GaInRh2Fe2Ti2 (P-4m2) / r²SCAN / maximum spin moment within an atomic sphere 2.55 μ_B / mean spin-splitting energy over the uppermost 1 eV of the occupied bands 0.110 eV / average spin splitting in the lowest 1 eV of unoccupied states 0.11 eV / largest transport spin polarization 39 % / relative energy of the lowest-lying non-altermagnetic spin structure (lowest altermagnet taken as zero) 37 meV per magnetic atom
BaSc2As2 (I4/mmm) / r²SCAN+rVV10 / maximum spin moment within an atomic sphere 0.42 μ_B
AgRb2BrCl3 (Amm2) / r²SCAN+rVV10 / maximum spin moment within an atomic sphere 0.33 μ_B
InNi2MnN (P4/mmm) / r²SCAN / maximum spin moment within an atomic sphere 2.86 μ_B
Al3MnZr2 (P63/mmc) / r²SCAN / maximum spin moment within an atomic sphere 3.49 μ_B / relative energy of the lowest-lying non-altermagnetic spin structure (lowest altermagnet taken as zero) -81 meV per magnetic atom
Tl2SrUSe4 (P2/m) / r²SCAN+rVV10 / maximum spin moment within an atomic sphere 2.02 μ_B
VNaF4 (P21/c) / r²SCAN+U / maximum spin moment within an atomic sphere 1.49 μ_B / relative energy of the lowest-lying non-altermagnetic spin structure (lowest altermagnet taken as zero) -2.0 meV per magnetic atom
Fe2AgCsBr8 (P-3) / r²SCAN+U+rVV10 / maximum spin moment within an atomic sphere 3.87 μ_B
PtCoCl6 (C2/c) / r²SCAN+U+rVV10 / maximum spin moment within an atomic sphere 2.67 μ_B
VCa3I8 (R-3m) / r²SCAN+U+rVV10 / maximum spin moment within an atomic sphere 2.73 μ_B
AuPdF5 (P-1) / r²SCAN / maximum spin moment within an atomic sphere 1.25 μ_B
CuMgTiP3O12 (R3c) / r²SCAN / maximum spin moment within an atomic sphere 1.08 μ_B / mean spin-splitting energy over the uppermost 1 eV of the occupied bands 0.009 eV / average spin splitting in the lowest 1 eV of unoccupied states 0.003 eV / relative energy of the lowest-lying non-altermagnetic spin structure (lowest altermagnet taken as zero) 12 meV per magnetic atom
MoCuO4 (P2/c) / r²SCAN+U / maximum spin moment within an atomic sphere 0.73 μ_B
GaMn4Ti (C2/m) / r²SCAN / maximum spin moment within an atomic sphere 3.57 μ_B
GdCo2CmO6 (Pmc21) / r²SCAN+U / maximum spin moment within an atomic sphere 6.86 μ_B
Cu2V2O7 (Fdd2) / r²SCAN / maximum spin moment within an atomic sphere 0.65 μ_B / mean spin-splitting energy over the uppermost 1 eV of the occupied bands 0.015 eV / average spin splitting in the lowest 1 eV of unoccupied states 0.009 eV / relative energy of the lowest-lying non-altermagnetic spin structure (lowest altermagnet taken as zero) 2.2 meV per magnetic atom; vs expt.: ordered moment = 0.84 μB (for Cu, 5 K, neutron powder diffraction)